We ran PET-MAD-S 1.6 (machine-learned potential) on NbTi3Si4 (Pmmm, No. 47) and found that its V/N is 14.8 Å3/atom.

We ran HSE03 on Al4HfTiO10 (Amm2) and found that its calculated minimum direct band gap is 4.659 eV.

We ran DFT (PBEsol) on Ge2InSb3Te4Se4 (Cm) and found that its density of states within about 0.4 eV of the Fermi energy is 0.276 states/eV per atom.

When ordered AlTe0.5Se0.25S0.25 (P3m1, No. 156) (+2% uniaxial strain along [1-100], other dimensions held) is calculated with PBE+D3(BJ), the calculated minimum direct band gap is 1.278 eV.

We ran AM05 on V3Mn3Sn2 (Pm, No. 6) (at 2.5 GPa) and found that its calculated electronic band gap is 0.00 eV.

When Sr2ZrNbO6 (I4/m, No. 87) is calculated with DFT (PBE), the ΔE_f is -3.06 eV per atom.

We ran PBE0@PBE on a sheet of AsSbSTe2 (-1% biaxial strain in its plane) and found that its calculated electronic band gap is 1.75 eV.

When orthorhombic tridymite (SiO2) (C2221, No. 20) (-2% biaxial strain in the (001) plane) is calculated with GLLB-SC, the calculated minimum direct band gap is 9.962 eV. As measured, unstrained SiO2 (P42/mnm) has an optical gap of 8.75 eV (single crystal, 290 K, optical absorption threshold).

When AcN (P63mc) (-0.75% biaxial strain in the (0001) plane) is calculated with DFT (r2SCAN) (remark: without LO-TO splitting), the highest-frequency Γ mode without LO–TO splitting is 401 cm^-1.

When AgIn (P-6m2, No. 187) (on the lattice of AgAl) is calculated with DFT (PBE), the density of states within about 0.2 eV of the Fermi energy is 0.204 states/eV per atom and the ⟨v_F⟩ is 12.09 10⁵ m/s.

We ran DFT (PBE) on GaAlN2 (P3m1) (at 0.5 GPa) and found that its low-frequency dielectric constant is 9.6.

We ran PET-MAD-S 1.6 (machine-learned potential) on cubic Laves phase Au2Bi and found that its v_L (polycrystal) is 3.000 km s⁻¹, its transverse elastic wave velocity in the polycrystal is 1.089 km s⁻¹ and its elastic Debye temperature θ_D is 132.1 K. In the lab, it shows a Debye temperature of 153 K (cubic Laves phase, single crystal, calorimetric, low-temperature heat capacity).